| Formula | Space group | Case | Theory | Remark | Result | experimental value |
|---|---|---|---|---|---|---|
| NbIrRhPt | Pmmm | - | MACE-MPA-0 (machine-learned potential) | - | mean atomic volume 15 Å3/atom | - |
| tetragonal Cd4SnTe5 | #139 | at the lattice parameters of Ca4SnTe5 | r2SCAN+SOC | - | DOS within ~0.2 eV of E_F 0.277 states/eV per atom | - |
| BiSbTe2Cl2 | Pm | - | GLLB-SC | - | reciprocal of the direction-averaged inverse hole effective mass 0.957 m0 | - |
| tetragonal ordered Hf0.75Ti0.25N | #139 | - | r2SCAN+SOC | doubtful: it includes the strain energy of another functional's geometry | ΔH_f -1.9 eV per atom | - |
| Mg5STe4 | R3m | - | DFT-r2SCAN | without LO-TO splitting | top zone-centre optical mode 367 cm⁻¹ | - |
| monoclinic LiSeAsS | #6 | - | rev-vdW-DF2 | - | softest optical mode frequency at q = 0 (negative if unstable) 101.9 cm⁻¹ | - |
| monoclinic ordered In0.2Ga0.4Al0.4N | #8 | - | DFT-r2SCAN | - | a 16.76 Å; b-axis lattice constant 3.202 Å; unit-cell parameter c 4.532 Å; density ρ 5.365 g/cm³; ⟨d_NN⟩ 1.925 Å; β (conventional cell) 105.7 deg | - |
| tetragonal ordered AlAs0.25Sb0.75 | #115 | uniaxial strain ε = -1% along [100] | DFT-PBEsol | - | mean atomic volume 28 Å3/atom | - |
| hexagonal Au5In | #189 | - | PET-MAD-S 1.6 (machine-learned potential) | without LO-TO splitting | top zone-centre optical mode 129 cm⁻¹ | - |
| orthorhombic FeIr5 | #65 | uniaxial [100] strain of +2.4%, laterally clamped | TPSS | - | net magnetic moment μ 0.0 Bohr magnetons per atom | - |
| HfZr4Ag | P4/mmm | - | PET-MAD-S 1.6 (machine-learned potential) | - | mean atomic volume 22 Å3/atom | - |
| triclinic V2TaWGe8 | #2 | - | DFT (LDA) | doubtful: it includes the strain energy of another functional's geometry | energy of mixing ΔE_mix (reference states: VTaGe4 and VWGe4, both in space group C2/m) -2.210 meV per atom | - |
| tetragonal TbRu2B2 | #139 | uniaxial strain ε = -0.5% along [110] | DFT-r2SCAN | without LO-TO splitting | top zone-centre optical mode 582 cm⁻¹ | - |
| rhombohedral PbP2Te4 | #166 | - | r2SCAN+rVV10 | without LO-TO splitting | top zone-centre optical mode 275 cm⁻¹ | - |
| orthorhombic LiZrNO | #59 | - | DFT-r2SCAN | - | ΔH_f -2.4 eV per atom | - |
| rhombohedral ordered Hf0.25Zr0.75I2 | #160 | - | rVV10 | without LO-TO splitting | top zone-centre optical mode 216 cm⁻¹ | - |
| hexagonal LiHfNO | #187 | - | r2SCAN50 | - | calculated lowest direct band-gap energy E_dir 5.922 eV | - |
| monoclinic ZnAsS3 | #12 | biaxial ε_∥ = +1%, (001) plane | HSE06+D3 | - | calculated lowest direct band-gap energy E_dir 2.902 eV; E_strained − E_unstrained 1.549 meV per atom; average in-plane normal stress (+ tensile, − compressive) 1.380 GPa | - |
| rhombohedral ordered AlAs0.75Sb0.25 | #160 | - | DFT-PBEsol | - | mean atomic volume 24 Å3/atom | - |
| trigonal ordered Cd0.125Zn0.875S0.625Se0.375 | #156 | - | DFT-PBEsol | - | average electron effective mass 0.13 m0 | - |
| Rb2SnH6 | P-3m1 | - | DFT-HSE06 | - | ΔH_f 0.0 eV per atom | - |
| orthorhombic RhPt5 | #65 | - | DFT-HSE06 | - | K_0 278 GPa | - |
| orthorhombic ordered Mg0.5Zn0.5S0.75Te0.25 | #38 | under 4 GPa | DFT-r2SCAN | - | mean atomic volume 22 Å3/atom | - |
| trigonal CdGeSeTe | #156 | - | mTASK | - | DOS within ~0.2 eV of E_F 0.286 states/eV per atom | - |
| CoSi | Pnma | +1.2% biaxial strain in the (001) plane | SCAN | - | DOS within ~0.2 eV of E_F 0.550 states/eV per atom | - |
| rhombohedral ZnCrO3 | #148 | - | GAM | - | mean atomic volume 11 Å3/atom | - |
| rhombohedral Y2TeH4 | #166 | - | DFT-PBEsol | without LO-TO splitting | top zone-centre optical mode 1149 cm⁻¹ | - |
| Zr3CuZn2 | P4/mmm | - | DFT-HSE06 | without LO-TO splitting | top zone-centre optical mode 187 cm⁻¹ | - |
| monoclinic SnO2 | #9 | - | HSE06+BSE | - | E_b (lowest direct exciton) 1.176 eV; refractive index at λ = 589 nm from the Bethe–Salpeter equation 1.951 | SnO2 (P42/mnm): exciton binding = 0.03 eV (from the exciton spectra); SnO2 (tetragonal, P42/mnm): refractive index = 1.997 (293 K) |
| rhombohedral CoIrF6 | #148 | under 3 GPa | SevenNet-0 (machine-learned potential) | - | mean atomic volume 12 Å3/atom | - |
| tetragonal Os6AlSi | #123 | - | DFT-r2SCAN | - | density ρ 17.83 g/cm³; ⟨d_NN⟩ 2.683 Å; a 3.822 Å; unit-cell parameter c 7.628 Å; mean distance d_avg of the 12 nearest atoms from the Os site 2.701 Å | - |
| ZrRuGa | Imma | - | r2SCAN+SOC | - | DOS within ~0.2 eV of E_F 0.960 states/eV per atom | - |